Computed values

When an ultrathin sheet of LiCuBr$_2$ (-0.5% uniaxial strain in its plane, at right angles to a shortest lattice vector) is calculated with GGA-PBE, the elastic strain energy is 0.074 meV/atom and the σ$_{2D}$ (uniaxial, tensile positive) is -0.080 N/m.

We ran LDA on Cs2TlFeF6 (Fm-3m) and found that its total magnetic moment per atom is 0.5 μB per atom.

When G-phase Hf$_6$Co$_7$Al$_{16}$ is calculated with GGA-PBE, the formation energy is -0.5 eV atom⁻¹.

We ran GGA-PBEsol on an ultrathin sheet of ordered GaSe$_{0.5}$S$_{0.5}$ (+3% biaxial strain in its plane) (remark: doubtful) and found that its ionization potential (IP) is 5.8 eV.

We ran MACE-MPA-0 (machine-learned potential) on Cd$_2$Sc$_2$AlGaO$_8$ (Pm, No. 6) and found that its K$_0$ is 144 GPa.

We ran GGA-PBEsol on cubic Cs$_3$Sb (Fm-3m, No. 225) (at 1.5 GPa) and found that its lattice parameter a is 8.749 Å, its calculated density is 5.162 g/cm^3, its average nearest-neighbor distance is 3.788 Å, its shortest Cs–neighbor distance in the first coordination shell is 3.788 Å, its maximum distance from Cs to its first-shell neighbors is 3.788 Å and its volume change is -9.466 %. Experimentally, Cs3Sb (Fm-3m) at ambient pressure has a = 9.18 Å (powder, X-ray diffraction). Experimentally, Cs3Sb (cubic, Fm-3m) at ambient pressure has a density of 4.4 g/cm³.

We ran GGA-PBEsol on In$_4$GaP$_2$As$_3$ (R3m, No. 160) (-0.5% biaxial strain in the (11-20) plane) and found that its lattice parameter a is 4.172 Å, its c is 51.11 Å, its calculated density is 5.247 g/cm^3, its average nearest-neighbor distance is 2.535 Å, its shortest P–neighbor distance in the first coordination shell is 2.489 Å and its maximum distance from P to its first-shell neighbors is 2.554 Å.

We ran GGA-PBEsol on Ta3NbO10 (Pm) and found that its theoretical electronic band gap is 2.0 eV.

When Nb$_2$S$_5$ (I4/mmm, No. 139) is calculated with r2SCAN+rVV10, the density of states within about 0.2 eV of the Fermi energy is 0.422 states/eV per atom.

We ran PBE0 on Cs$_2$TlBiF$_6$ (Fm-3m, No. 225) and found that its theoretical electronic band gap is 4.1 eV.

We ran HSE06@PBE on SrBa$_2$F$_6$ (P-3m1, No. 164) and found that its theoretical electronic band gap is 8.9 eV.

When simple cubic Sb is calculated with WC, the density of states within about 0.2 eV of the Fermi energy is 0.478 states/eV per atom and the ⟨v$_F$⟩ is 16.25 10⁵ m/s.

When ZrTi3N4 (R-3m) (-1.5% biaxial strain in the (0001) plane) is calculated with PET-OMat-S (machine-learned potential), the volume per atom is 10 A^3/atom.

We ran rev-vdW-DF2 on ScBN$_2$ (Cm, No. 8) and found that its volume per atom is 13 A^3/atom.

When Pb2ZrTiO6 (P4mm) is calculated with GGA-PBEsol, the theoretical E$_g$ (direct) is 2.765 eV.

When P (Cmce, No. 64) is calculated with PBEsol+D3, the density of states within about 0.4 eV of the Fermi energy is 0.125 states/eV per atom.